MS1 predicts that Zn2Ga2N2SO in Pm has a hole effective mass (harmonic mean over directions) of 0.402 m_0.
r2SCAN predicts that α-Fe2O3 (P = 2.5 GPa) (remark: doubtful: the run may have ended in a false, metastable or unconverged electronic or spin state) has a volume of 8.6 Å3/atom. Measurements on Fe2O3 (R-3c) at ambient pressure find a volume of 10.06 Å³/atom (diffraction).
r²SCAN+rVV10 predicts that r-BN (P = 4.5 GPa) (remark: doubtful) has a hole effective mass (harmonic mean over directions) of 0.899 m_0.
AM05 gives CuInBr4 in I-4 a lowest zone-center optical phonon frequency (negative if imaginary) of 33.45 cm-1.
PBEsol gives KLi2LaBi2 in P-3m1 a B0 of 23 GPa.
SevenNet-0 (machine-learned potential) predicts that FeCo2Ni in I-4m2 has a volume of 11.1 Å3/atom.
LDA gives ZrNiAuSi2 in I-4m2 (on the lattice of ZrNiCuSi2) a calculated band gap of 0.00 eV.
RS-DDH predicts that Ta2SnO6 in C2/c (P = 20 GPa) has a calculated minimum vertical band gap of 2.399 eV.
HSEsol gives Ta2HfC in P63/mmc (at 15 GPa) a volume of 14.7 Å3/atom.
r2SCAN gives YLuC3N6 in Cm (remark: doubtful) a hole effective mass (harmonic mean over directions) of 1.496 m_0.
PBEsol predicts that CsBiS2 in R3m (at the lattice parameters of CsBiSe2) has a polycrystalline shear modulus in the Voigt-Reuss-Hill approximation of 14.95 GPa, a VRH Young's modulus of 36.74 GPa, a c11 of 48.97 GPa, a c12 of 11.03 GPa and a c13 of 8.38 GPa.
rVV10 predicts that VPt2S6 in R-3 (spins ferromagnetic) has a magnetic moment per atom of 0.12 μB/atom.
MS-PBEl gives Ge6Si5C3 in Cm a calculated band gap of 0.00 eV.
r2SCAN predicts that Ti2Ru7 in Fmmm (+1% [001] uniaxial strain) has a cell parameter a of 4.640 Å, a b of 8.994 Å, a cell length c of 12.59 Å, a D_calc of 10.15 g/cm³, an average nearest-neighbour interatomic distance of 2.508 Å and a smallest first-neighbour distance of titanium of 2.752 Å.
r2SCAN gives Pd7Ge in Fm-3m a volume of 14.9 Å3/atom.
HSE03 gives Ti3Mo5 in P4/mmm a volume of 15.5 Å3/atom.
MACE-MPA-0 (machine-learned potential) predicts that Ba2CoZnO2S2 in P3m1 ((0001) in-plane biaxial strain of +2.4%) has an energy difference ΔE with respect to the unstrained lattice of 7.527 meV atom⁻¹ and an average in-plane stress (tensile positive) of 2.204 GPa.
MS2 predicts that SiGe in Pmma has a volume of 21.4 Å3/atom.
HSE06 gives Pt5CdSi in P4/mmm a DOS near EF (about ±0.2 eV) of 0.451 states/eV per atom, a polycrystalline shear modulus in the Voigt-Reuss-Hill approximation of 66.43 GPa, a VRH Young's modulus of 180.3 GPa, a c11 of 280.7 GPa, a c12 of 218.2 GPa and a c13 of 154.3 GPa.
PET-OMat-S (machine-learned potential) gives LiAu4Sn in F-43m a polycrystalline shear modulus in the Voigt-Reuss-Hill approximation of 16.34 GPa, a VRH Young's modulus of 46.21 GPa, a c11 of 99.30 GPa, a c12 of 84.21 GPa, a c44 of 27.24 GPa and a Voigt-Reuss-Hill Poisson ratio ν_VRH of 0.414.
HSEsol predicts that Nb3AlN2 in P63/mmc has a B0 of 238 GPa.
MACE-MPA-0 (machine-learned potential) predicts that AgAlS2O8 in C2/m (remark: without LO-TO splitting) has a highest optical phonon frequency at Γ of 1191 cm-1.
PBEsol gives Ba2SnTe3 in C2/c ((001) in-plane biaxial strain of -0.75%) (remark: doubtful: two programs disagree under PBEsol) a hole effective mass (harmonic mean over directions) of 0.934 m_0.
MACE-MPA-0+D3(BJ) (machine-learned potential) gives Al5P3As2 in C2 (remark: without LO-TO splitting) a highest optical phonon frequency at Γ of 420 cm-1.
TM predicts that HfAg5 in P4/mmm (remark: doubtful) has an absorption index k at 589 nm of 3.788.
AM05 gives HgIn7 in Fm-3m (remark: doubtful: it includes the strain energy of another functional's geometry) a formation energy from the elements of -0.06 eV/atom.
r2SCAN predicts that Ca2Fe2Pb2C in C2/m ((001) in-plane biaxial strain of -3%) has a DOS near EF (about ±0.2 eV) of 0.532 states/eV per atom, an energy difference ΔE with respect to the unstrained lattice of 12.52 meV atom⁻¹ and an average in-plane stress (tensile positive) of -3.215 GPa.
r2SCAN predicts that Nb2Mn in I4/mmm has a cell parameter a of 3.109 Å, a cell length c of 9.676 Å, a D_calc of 8.552 g/cm³ and an average nearest-neighbour interatomic distance of 2.664 Å.
r2SCAN gives Ru5Co in Pmmm a DOS near EF (about ±0.2 eV) of 1.115 states/eV per atom.
PET-OMat-S (machine-learned potential) gives Co5Cu2Al7 in Cmmm a B0 of 154 GPa.
PET-OMAD-S (machine-learned potential) gives low-temperature monoclinic BaBiO3 in P21/c ([010], [100] shear strain component = +2.4%) an energy difference ΔE with respect to the unstrained lattice of 1.767 meV atom⁻¹ and a shear stress of 1.387 GPa.
LDA predicts that a nanosheet of HfS2 has a hole effective mass (harmonic mean over directions) of 0.235 m_0.